First-principles data

compound, symmetry, case, method, remark, result, lab value
A15 Zr3Au, -, (310) surface plane, r2SCAN, -, E_surf 1.94 J/m^2, -
laitakarite (Bi4Se3), -, -, r2SCAN+rVV10, -, formation enthalpy -0.31 eV/atom, -
monoclinic Y5Se5S2, No. 12, -, r2SCAN+rVV10, -, crystal density 5.05 g cm⁻³; formation energy ΔE_cp relative to the most competing phases 0 meV per atom; E_coh per atom 5.70 eV/atom; density of states at the Fermi energy 0.13 per eV per atom, -
BaMg3Hg2, C2/m, -, r2SCAN, -, formation enthalpy -0.34 eV/atom, -
orthorhombic Mg4Te3S, No. 25, (010) surface plane, r2SCAN+rVV10, -, E_surf 0.49 J/m^2, -
In3VO6, R-3, -, r2SCAN, -, crystal density 6.59 g cm⁻³; formation energy ΔE_cp relative to the most competing phases 38 meV per atom; E_coh per atom 4.90 eV/atom, -
tetragonal LaZn2PN4, No. 121, -, the Bethe-Salpeter equation for an X-ray absorption spectrum (on r2SCAN's bands), -, X-ray absorption cross section at the first maximum of the nitrogen K edge from the Bethe–Salpeter equation 1.87 Mb, -
orthorhombic SrSn2O5, No. 64, -, HSE06, -, calculated bandgap 3.15 eV, -
monoclinic aluminum selenide, No. 9, -, r2SCAN, -, V/N 25.4 Å³/atom, volume 24.63 Å³/atom (diffraction)
monoclinic Ti3ON, No. 12, -, "r2SCAN, for the best-conducting or the mean polarisation", above a zero of ε1 at 1.01 eV that is too damped to count, energy of the lowest-lying plasmon mode for the most conducting or the mean polarization 9.04 eV, -
monoclinic ScAl3N4, No. 8, -, r2SCAN, -, r2SCAN bandgap divided by the mean electron effective mass 12.41 eV/mₑ, -
hexagonal Ca3AlN3, No. 176, -, r2SCAN, -, formation enthalpy -1.14 eV/atom, -
tetragonal Be2GeSiAs4, No. 82, -, "strained cells' levels (r2SCAN, without spin-orbit coupling)", -, electron deformation potential 0.7 eV, -
monoclinic CaLaFeMoO6, No. 7, -, r2SCANh, -, calculated bandgap 0.88 eV, -
Sr2ZnWO6, P21/c, (10-2) surface, r2SCAN, -, E_surf 1.11 J/m^2, -
orthorhombic HfZnAl, No. 74, -, PBEsol, -, rigidity modulus 91 GPa; Young modulus 219 GPa, -
tetragonal silver tetraiodomercurate, No. 111, -, r2SCAN, -, electronic dielectric constant 5.20, -
rhombohedral Mo4Ru, No. 166, (10-17) surface plane, r2SCAN, -, E_surf 2.97 J/m^2, -
orthorhombic La3IrSn, No. 62, (201) surface plane, r2SCAN, -, E_surf 0.81 J/m^2, -
tetragonal VPd2Cu, No. 139, -, r2SCAN, -, V/N 13.8 Å³/atom, -
orthorhombic Sc3ZrN4, No. 65, -, G₀W₀@r2SCAN, a lower bound, τ_h at 2 eV (G₀W₀) 32.9 fs; G0W0 hole inelastic mean free path at 2 eV 14.6 nm, -
orthorhombic Ca2PdCu2, No. 71, -, r2SCAN, -, V/N 20.0 Å³/atom, -
monoclinic Nb2Se, No. 12, -, PBEsol, -, net magnetic moment μ 0.00 μB/atom, -
TiSn4O10, P-421m, -, r2SCAN+rVV10, -, crystal density 6.47 g cm⁻³; formation energy ΔE_cp relative to the most competing phases 18 meV per atom; E_coh per atom 5.37 eV/atom, -
rhombohedral NbMoS4, No. 160, -, r2SCAN, -, photon-energy span of the optically clear window above the lowest-lying plasmon mode 0.12 eV; bandwidth of hyperbolic dispersion 0.27 eV; metric chroma (C*) 9; CIELAB lightness 66; a* (CIE 1976 L*a*b*) 0.00; b* -9, -
monoclinic SrSn(PO4)2, No. 15, -, an optimally tuned hybrid with spin-orbit coupling, -, calculated bandgap 7.81 eV, "SrSn(PO4)2 (phase not stated): optical gap 3.76 eV (UV absorption edge, UV-Vis absorption)"
cubic V3Sb, No. 221, -, r2SCAN, -, rigidity modulus 73 GPa; Young modulus 193 GPa, -
orthorhombic SmIrSb, No. 62, (301) surface plane, r2SCAN+rVV10, -, E_surf 1.46 J/m^2, -
rhombohedral tin sesquioxide, No. 148, -, r2SCAN with independent particles and HSE06's gap, -, Abbe's number 16.1; polarization anisotropy of the absorption onset 0.59 eV; electronic contribution to the relative permittivity at the independent-particle level 3.78; maximum theoretical power conversion efficiency (PCE) of a solar absorber layer 500 nm thick 1.0 %; α at λ = 589 nm 0.00 per μm, -
rhombohedral CdGa4As4Se, No. 160, -, r2SCAN, -, V/N 23.8 Å³/atom, -
orthorhombic Sc4ZrN5, No. 71, -, r2SCAN, -, net magnetic moment μ 0.00 μB/atom, -
tetragonal Ag2ZnSiTe4, No. 82, -, an optimally tuned hybrid with spin-orbit coupling, -, calculated bandgap 1.55 eV, -